{"formula": "Ni2GeS4", "sg": "No. 121", "xc": "MACE-MPA-0 (machine-learned potential)", "remark": "without LO-TO splitting", "highest-frequency Γ mode without LO–TO splitting [cm-1]": 329}
{"formula": "Er2PdAg", "sg": "P4/mmm", "xc": "MACE-MPA-0 (machine-learned potential)", "remark": "without LO-TO splitting", "highest-frequency Γ mode without LO–TO splitting [cm-1]": 108}
{"formula": "cubic boron monoarsenide", "sg": "No. 216", "xc": "PBEsol", "remark": "without LO-TO splitting", "highest-frequency Γ mode without LO–TO splitting [cm-1]": 691, "experiment": "highest zone-centre phonon 698 cm⁻¹ (zinc blende, single crystal, 294 K, Raman spectroscopy)"}
{"formula": "PtNiS4", "sg": "No. 10", "xc": "rVV10", "remark": "without LO-TO splitting", "highest-frequency Γ mode without LO–TO splitting [cm-1]": 334}
{"formula": "Ti4Mn", "sg": "No. 87", "xc": "SevenNet-l3i5 (machine-learned potential)", "remark": "without LO-TO splitting", "highest-frequency Γ mode without LO–TO splitting [cm-1]": 258}
{"formula": "Ga7As4Sb3", "sg": "R3m", "case": "at 8 GPa", "xc": "MACE-MPA-0 (machine-learned potential)", "remark": "without LO-TO splitting", "highest-frequency Γ mode without LO–TO splitting [cm-1]": 280}
{"formula": "Heusler Co2MnGa", "sg": "Fm-3m", "case": "+4.5% uniaxial strain along [111]", "xc": "HISS", "remark": "doubtful; without LO-TO splitting", "highest-frequency Γ mode without LO–TO splitting [cm-1]": 248, "experiment": "Co2MnGa (Fm-3m): highest zone-centre phonon 260 cm⁻¹ (film, room-temperature infrared reflectance and transmittance)"}
{"formula": "LaScNi2Sn2", "sg": "P-3m1", "case": "+2.25% shear strain between [11-20] and [0001]", "xc": "PBEsol", "remark": "without LO-TO splitting", "highest-frequency Γ mode without LO–TO splitting [cm-1]": 234}
{"formula": "Cu3ZnN", "sg": "Pm-3m", "xc": "PBEsol", "remark": "without LO-TO splitting", "highest-frequency Γ mode without LO–TO splitting [cm-1]": 555}
{"formula": "WAlO4", "sg": "No. 12", "case": "ε_biax = +1% in the (010) plane", "xc": "PET-OMat-S+D3(BJ) (machine-learned potential)", "remark": "doubtful; without LO-TO splitting", "highest-frequency Γ mode without LO–TO splitting [cm-1]": 822}
{"formula": "YTaAs", "sg": "No. 139", "case": "ε_biax = +2.25% in the (001) plane", "xc": "HSEsol", "remark": "without LO-TO splitting", "highest-frequency Γ mode without LO–TO splitting [cm-1]": 215}
{"formula": "CaYIr4", "sg": "F-43m", "case": "+2% biaxial strain in the (001) plane", "xc": "PBEsol", "remark": "without LO-TO splitting", "highest-frequency Γ mode without LO–TO splitting [cm-1]": 230}
{"formula": "Cs2RbTlF4", "sg": "No. 10", "xc": "HSE06", "remark": "without LO-TO splitting", "highest-frequency Γ mode without LO–TO splitting [cm-1]": 226}
{"formula": "W2N", "sg": "P63/mmc", "case": "+4.5% biaxial strain in the (10-10) plane, other dimensions held", "xc": "PBEsol", "remark": "without LO-TO splitting", "highest-frequency Γ mode without LO–TO splitting [cm-1]": 463}
{"formula": "B19 TiPd", "sg": "No. 51", "xc": "PBEsol", "remark": "without LO-TO splitting", "highest-frequency Γ mode without LO–TO splitting [cm-1]": 248}
{"formula": "KSrI3", "sg": "No. 63", "case": "pressurized to 2 GPa", "xc": "r2SCAN", "remark": "without LO-TO splitting", "highest-frequency Γ mode without LO–TO splitting [cm-1]": 154}